DFT results

GGA-PBEsol predicts that Ag at the Po position in cubic PoSe₃ (No. 229) (1 in 16) (remark: doubtful: the k-mesh, or the interpolation on it, may be too coarse) has a substitution energy of -0.8 eV.
r²SCAN predicts that tetragonal Zr₅Ag (No. 123) has a lattice constant a of 3.206 Å, a lattice constant c of 12.99 Å, a density of 7.018 g/cm³, a mean distance to the nearest neighbour of 3.102 Å and a shortest distance between two atoms of 3.029 Å.
LDA gives neutral H in an interstitial position in rhombohedral Cd₂SSe (No. 160) (48-atom cell, from the pure elements) (remark: doubtful: it includes the strain energy of another functional's geometry) a formation energy of 1.0 eV.
GGA-PBEsol predicts that a neutral Pd vacancy (next to 3 Al, 1 In and 9 Pd) in triclinic Pd₈InAl₂ (No. 2) (33-atom cell, from the pure elements) has a formation energy of 1.5 eV.
r²SCAN predicts that Ca substituting for Zr in ZrO2 (P42/nmc) (1 in 16) has a substitution energy of 7.2 eV.
r2SCAN+D3(BJ)-ATM+SOC gives a neutral Cu vacancy in orthorhombic SrCu₂Al₃ (No. 63) (24-atom cell) a density of states within about 0.4 eV of the Fermi level of 0.277 states/eV per atom.
GGA-PBEsol predicts that a neutral Pd vacancy (next to 12 Pd) in RhPd7 (Fm-3m) (32-atom cell, Rh-rich) has a formation energy of 1.3 eV.
HSE predicts that rhombohedral Rb₅CuBi₂ (No. 166) has a calculated band gap of 0.7 eV.
GGA-PBEsol predicts that monoclinic Ge₅Se₆ (No. 12) has a lattice constant a of 6.607 Å, a lattice constant b of 11.52 Å, a lattice constant c of 6.685 Å, a density of 5.795 g/cm³, a mean distance to the nearest neighbour of 2.652 Å and a β of the conventional cell of 109.5 °.
LDA predicts that a neutral O vacancy (site 5 of 5) in γ-PbGe₄O₉ (28-atom cell, from the pure elements) (remark: doubtful: it includes the strain energy of another functional's geometry) has a formation energy of 3.6 eV.
GGA-PBEsol predicts that orthorhombic KFe₂Se₃(110) surface (No. 63) (6.9 Å film) has a surface energy of 0.2 J/m2.
rev-vdW-DF2 predicts that Sr2Ag4Zn3In (P-4m2) has a density of states within about 0.4 eV of the Fermi level of 0.470 states/eV per atom.
WC predicts that rhombohedral La₃P₂(11-20) surface (No. 166) (8.3 Å film) has a work function of 2.1 eV.
DD-r2SCANH predicts that hexagonal β-CuCNS has a calculated widest gap near the Fermi level of 3.822 eV and a calculated gap between filled and empty levels of 3.822 eV. When it is measured, the band gap is 3.6 eV.
GGA-PBEsol gives hexagonal TiO₂ (No. 180) a mean electronic relative permittivity of 3.663, a long-wavelength refractive index (mean over directions) of 1.914 and a birefringence (extraordinary less ordinary index) of 0.036. Experimentally, TiO2 (P42/mnm) has an electronic permittivity of 6.34 (average over crystal directions). Experimentally, TiO2 (phase not stated) has a refractive index of 2.71 (average index). Experimentally, TiO2 (rutile, P42/mnm) has a size of the birefringence of 0.29 (at 589 nm, uniaxial positive).
GGA-PBEsol predicts that triclinic MgCdCoAs₂O₈ (No. 1) has a net magnetic moment of 0.2 μB/atom.